Mo₃W₄Ta [Cmmm] (+2% [010] uniaxial strain, lateral dimensions fixed) was studied in r2SCAN meta-GGA, where its D(E) averaged from about 0.2 eV below to about 0.2 eV above EF equals 0.427 states/eV per atom, its strain-induced change in total energy equals 8.806 meV/atom and its uniaxial stress (tension positive) equals 8.761 GPa.
In experiments on Fe3Ge (Pm-3m), the ordered moment is 2.2 μB (for Fe, by magnetisation measurements). L12 Fe₃Ge was studied in DFT-LDA, where its D(E) averaged from about 0.2 eV below to about 0.2 eV above EF equals 1.172 states/eV per atom, its average vF equals 1.808 10⁵ m/s, its spin polarization around the Fermi energy equals -41.78 % and its maximum site-projected spin moment equals 1.923 μB.
In the lab, CoNi (fcc, Fm-3m) shows a shear modulus of 69.6 GPa and a Young's modulus of 183.4 GPa (tensile test). L10 CoNi [P4/mmm] was studied in DFT (PBEsol), where its D(E) averaged from about 0.2 eV below to about 0.2 eV above EF equals 1.107 states/eV per atom, its average vF equals 3.356 10⁵ m/s, its spin polarization around the Fermi energy equals -73.31 %, its Hill shear modulus equals 120.3 GPa, its isotropic Young's modulus in the Voigt–Reuss–Hill (VRH) scheme equals 308.5 GPa and its single-crystal elastic constant C11 equals 447.9 GPa.
WSiC2 [P63mc] was studied in DFT (PBEsol), where its D(E) averaged from about 0.2 eV below to about 0.2 eV above EF equals 0.478 states/eV per atom.
Within PBE+D3(BJ), Ta2NbSe2Te4 [Cm] is found to have a D(E) averaged from about 0.2 eV below to about 0.2 eV above EF of 0.344 states/eV per atom.
Within DFT (PBEsol), NiPdPtFe [Pmmm] (ε_biax = -0.75% in the (010) plane) is found to have a D(E) averaged from about 0.2 eV below to about 0.2 eV above EF of 0.916 states/eV per atom, an average vF of 3.128 10⁵ m/s, a spin polarization around the Fermi energy of -55.49 %, a maximum site-projected spin moment of 3.118 μB, a strain-induced change in total energy of 1.399 meV/atom and a mean in-plane normal stress in the tension-positive convention of -2.238 GPa.
rock-salt ZrN was studied in RPBE, where its D(E) averaged from about 0.2 eV below to about 0.2 eV above EF equals 0.348 states/eV per atom and its average vF equals 9.840 10⁵ m/s.
Within LDA+SOC, 3C-Ag (remark: doubtful) is found to have a D(E) averaged from about 0.2 eV below to about 0.2 eV above EF of 0.282 states/eV per atom.
RhRu [R3̄m] ((112̄0)-plane biaxial strain: -2.25%, cell clamped out of plane) was studied in DFT (PBE) (remark: doubtful: the average over energy may be far from the value at the Fermi level itself, and can even change the other way), where its D(E) averaged from about 0.2 eV below to about 0.2 eV above EF equals 1.004 states/eV per atom.
MnFeCoSn [F-43m] (on the lattice of MnFeCoGa) was studied in r2SCAN meta-GGA, where its D(E) averaged from about 0.2 eV below to about 0.2 eV above EF equals 0.617 states/eV per atom, its average vF equals 2.031 10⁵ m/s, its spin polarization around the Fermi energy equals 68.42 % and its maximum site-projected spin moment equals 2.907 μB.
LaIn3 [Pm-3m] was studied in SCAN, where its D(E) averaged from about 0.2 eV below to about 0.2 eV above EF equals 0.486 states/eV per atom.
CaCu5-type Ni₅La (under 4 GPa) was studied in r2SCAN meta-GGA, where its D(E) averaged from about 0.2 eV below to about 0.2 eV above EF equals 0.670 states/eV per atom, its spin polarization around the Fermi energy equals -54.78 % and its maximum site-projected spin moment equals 0.414 μB.
Within DFT (PBEsol), InMg [R3̄m] is found to have a D(E) averaged from about 0.2 eV below to about 0.2 eV above EF of 0.380 states/eV per atom, an average vF of 12.01 10⁵ m/s, a direction-averaged ωp of 8.503 eV, a ħω_p,ab of 9.004 eV, an intraband plasma energy for polarisation parallel to the c axis of 7.399 eV and a ⟨ρλ⟩ (orientational average) of 9.221 10⁻¹⁶ Ω m².
Within DFT (PBEsol), Cu₃Co [Cmmm] (ε_biax = +3% in the (001) plane) (remark: doubtful: the average over energy may be far from the value at the Fermi level itself, and can even change the other way) is found to have a D(E) averaged from about 0.2 eV below to about 0.2 eV above EF of 0.689 states/eV per atom and a spin polarization around the Fermi energy of -49.65 %.
Within optB88-vdW, AuTlSe2 [I-4m2] (-0.5% biaxial strain in the (001) plane) is found to have a D(E) averaged from about 0.2 eV below to about 0.2 eV above EF of 0.804 states/eV per atom, an average vF of 3.722 10⁵ m/s, a strain-induced change in total energy of 0.138 meV/atom and a mean in-plane normal stress in the tension-positive convention of -0.091 GPa.
TiNbTa₂Si₄ [Pmm2] was studied in LAK, where its D(E) averaged from about 0.2 eV below to about 0.2 eV above EF equals 0.394 states/eV per atom.
Within DFT (PBEsol), ZrSi [Cmmm] is found to have a D(E) averaged from about 0.2 eV below to about 0.2 eV above EF of 0.499 states/eV per atom.
Al₂CuTa [I4/mmm] was studied in DFT (PBE), where its D(E) averaged from about 0.2 eV below to about 0.2 eV above EF equals 1.092 states/eV per atom and its average vF equals 2.765 10⁵ m/s.
As measured, unstrained GaMn3 (I4/mmm) has an ordered moment of 2 μB (powder, for Mn, neutron diffraction). Within DFT (PBE), D03 GaMn₃ (under uniaxial strain of +3% in the [110] direction) is found to have a D(E) averaged from about 0.2 eV below to about 0.2 eV above EF of 0.834 states/eV per atom, an average vF of 1.773 10⁵ m/s and a maximum site-projected spin moment of 2.727 μB.
Within DFT (PBE), MnRhNiSn [F-43m] (at 20 GPa) is found to have a D(E) averaged from about 0.2 eV below to about 0.2 eV above EF of 0.678 states/eV per atom, an average vF of 4.238 10⁵ m/s, a spin polarization around the Fermi energy of -32.32 % and a maximum site-projected spin moment of 3.594 μB.
Within WC, PbBeAs₂ [R3m] is found to have a D(E) averaged from about 0.2 eV below to about 0.2 eV above EF of 0.132 states/eV per atom.
Within WC, Ru2CoNiAl4 [R-3m] is found to have a D(E) averaged from about 0.2 eV below to about 0.2 eV above EF of 0.209 states/eV per atom.
Experiment gives MnB2 (P6/mmm) an ordered moment of 2.6 μB (powder, for Mn, neutron diffraction). Within DFT-LDA, MnB₂ [P6/mmm] (remark: not the ground state) is found to have a D(E) averaged from about 0.2 eV below to about 0.2 eV above EF of 0.339 states/eV per atom, an average vF of 4.632 10⁵ m/s, a spin polarization around the Fermi energy of -0.65 % and a maximum site-projected spin moment of 1.682 μB.
Within DFT (PBEsol), NbMoNi4Al2 [P4/mmm] (+3% shear strain between [001] and [100]) is found to have a D(E) averaged from about 0.2 eV below to about 0.2 eV above EF of 0.611 states/eV per atom, a strain-induced change in total energy of 3.687 meV/atom and a shearing stress (τ) of 3.097 GPa.
TaGe₂ [P6₂22] (under uniaxial strain of +1% in the [0001] direction) was studied in r2SCAN meta-GGA, where its D(E) averaged from about 0.2 eV below to about 0.2 eV above EF equals 0.351 states/eV per atom, its strain-induced change in total energy equals 1.921 meV/atom and its uniaxial stress (tension positive) equals 3.908 GPa.
TiHfCN [P3m1] was studied in PW91, where its D(E) averaged from about 0.2 eV below to about 0.2 eV above EF equals 0.396 states/eV per atom and its average vF equals 4.045 10⁵ m/s.
Within DFT-LDA, Os2FeSn [Fm-3m] is found to have a D(E) averaged from about 0.2 eV below to about 0.2 eV above EF of 1.137 states/eV per atom, an average vF of 2.688 10⁵ m/s, a spin polarization around the Fermi energy of 8.39 % and a maximum site-projected spin moment of 2.692 μB.
Co₆TiCdC₂ [P4/mmm] was studied in DFT (PBE) (remark: doubtful), where its D(E) averaged from about 0.2 eV below to about 0.2 eV above EF equals 0.522 states/eV per atom.
Within RPBE, Ti₂Hf₃N₅ [R3̄m] is found to have a D(E) averaged from about 0.2 eV below to about 0.2 eV above EF of 0.394 states/eV per atom.
Within DFT (PBEsol), Hf2WTi2C5 [R3m] (+0.75% uniaxial strain along [1-100]) is found to have a D(E) averaged from about 0.2 eV below to about 0.2 eV above EF of 0.236 states/eV per atom, a strain-induced change in total energy of 0.880 meV/atom and a uniaxial stress (tension positive) of 3.555 GPa.
Pb₂SrBaO₆ [P4/mmm] was studied in DFT (PBE) (remark: doubtful), where its D(E) averaged from about 0.2 eV below to about 0.2 eV above EF equals 0.106 states/eV per atom.
Within DFT (PBEsol), GaCd₂Tb [Fm3̄m] (remark: doubtful) is found to have a D(E) averaged from about 0.2 eV below to about 0.2 eV above EF of 2.109 states/eV per atom.